At the GW (G0W0@PBE) level, wurtzite AlN (P63mc) (+4.5% biaxial strain in the (0001) plane) shows a calculated VBM–CBM gap of 4.8 eV. Experiment gives unstrained AlN (hexagonal, P63mc) a band gap of 6.0 eV.
According to GLLB-SC, rocksalt SrSe (Fm-3m, no. 225) ([001], [110] shear strain component = +4.5%) has a calculated VBM–CBM gap of 4.1 eV. Experimentally, unstrained SrSe (Fm-3m) has a band gap of 3.81 eV (single crystal, optical spectra).
According to WC, TiAgAl2 (P-6m2, no. 187) has a calculated VBM–CBM gap of 0.0 eV.
At the HSE06@PBE level, AlBAs2 (R3m, no. 160) shows a calculated VBM–CBM gap of 1.1 eV.
At the PBE0@PBE level, AlBN2 (R3m, no. 160) (-3% biaxial strain in (11-20), no Poisson relaxation) shows a calculated VBM–CBM gap of 5.0 eV.
According to PBE, fcc Ir (Fm-3m) (+5.4% shear strain between [001] and [110]) has a calculated VBM–CBM gap of 0.0 eV. Measurements on unstrained Ir (Fm-3m) find a band gap of 0 eV (a metal, no gap).
At the PBEsol0 level, ordered Cs0.5Rb0.5I (P4/mmm, no. 123) shows a calculated VBM–CBM gap of 5.5 eV.
At the HSEsol level, In4P3Bi (I-42m) shows a calculated VBM–CBM gap of 0.4 eV.
According to HSE06, zincblende ZnS (F-43m, no. 216) (-1% biaxial strain parallel to (001)) has a calculated VBM–CBM gap of 3.5 eV. As measured, unstrained ZnS (zincblende, F-43m) has a band gap of 3.8 eV (direct).
At the revPBE level, 2H-SiC shows a calculated VBM–CBM gap of 2.5 eV. Experimentally, it has a band gap of 3.2 eV (2H).
At the LDA level, K2AgBiCl6 (Fm-3m) shows a calculated VBM–CBM gap of 1.5 eV.
According to B3LYP, YNiSb (F-43m) (at 4.5 GPa) has a calculated VBM–CBM gap of 1.0 eV.
According to r2SCAN, AlAs has a calculated VBM–CBM gap of 1.8 eV. Experiment gives it a band gap of 2.15 eV (300 K).
At the r2SCAN level, ordered In0.5Al0.5P (P-4m2, no. 115) (ε_[100] = -2.4%, uniaxial) shows a calculated VBM–CBM gap of 1.7 eV. Measurements on In0.5Al0.5P (alloy, F-43m) find a smallest direct gap of 2.61 eV (film, 6e+17 carriers per cm³, p-type cladding layer in laser structure, photoreflectance).
At the HSE06@PBE level, calcite-type GaBO3 (R-3c, no. 167) shows a calculated VBM–CBM gap of 6.0 eV.
According to LDA, NaNSiO (R3m) has a calculated VBM–CBM gap of 0.0 eV.
According to PBE+D3, CdS (P63mc, no. 186) has a calculated VBM–CBM gap of 1.1 eV. In the lab, CdS (phase not stated) shows a band gap of 2.42 eV (direct, bulk).
According to PBE0, rocksalt PbSe (Fm-3m, no. 225) has a calculated VBM–CBM gap of 1.4 eV. When PbSe (Fm-3m) is measured, the band gap is 0.28 eV (cubic, 298 K).
At the HSE06@PBE level, zinc-blende GaP (F-43m) shows a calculated VBM–CBM gap of 2.2 eV. When it is measured, the band gap is 2.2 eV (p-type).
At the HSE06@PBE level, Ga2AlSbAs2 (I-4m2, no. 119) shows a calculated VBM–CBM gap of 1.0 eV.
According to PBEsol, NbP2 (C2/m, no. 12) has a calculated VBM–CBM gap of 0.0 eV.
At the PBE0 level, Cu2ScGaO4 (R-3m) (1 + 1 superlattice) shows a calculated VBM–CBM gap of 3.3 eV.
At the PBE level, ordered Si0.5Ge0.5O2 (I41md, no. 109) shows a calculated VBM–CBM gap of 3.1 eV.
According to r2SCAN, Mo3Cu (Pm-3m, no. 221) has a calculated VBM–CBM gap of 0.0 eV.
According to PBE0, CdTe (+2.4% biaxial strain in (001), no Poisson relaxation) has a calculated VBM–CBM gap of 1.9 eV. Experiment gives unstrained CdTe (F-43m) a band gap of 1.47 eV (300 K).
According to HSE06@PBE, RbKF2 (P4/mmm) has a calculated VBM–CBM gap of 7.8 eV.
According to HSE06@PBE, rock-salt LiBr (Fm-3m) has a calculated VBM–CBM gap of 6.3 eV. Measurements on it find a band gap of 7.6 eV (NaCl structure).
At the PBEsol level, AgCuTi2 (P3m1, no. 156) (constrained to the AgCuAl2 lattice) shows a calculated VBM–CBM gap of 0.0 eV.
At the SCAN level, NaYS2 (R-3m, no. 166) shows a calculated VBM–CBM gap of 2.7 eV. Experiment gives NaYS2 (R-3m) a band gap of 4.01 eV (doped, band edge in photoluminescence excitation).
According to PBE0@PBE, HgZn2S3 (I-4m2, no. 119) has a calculated VBM–CBM gap of 2.7 eV.
At the PBE level, ordered Cd0.5Hg0.5Se (P3m1, no. 156) shows a calculated VBM–CBM gap of 0.0 eV.
At the optB88-vdW level, RuMo (P-3m1, no. 164) shows a calculated VBM–CBM gap of 0.0 eV. As measured, Mo0.5Ru0.5 (alloy) has a band gap of 0 eV (a metal, no gap).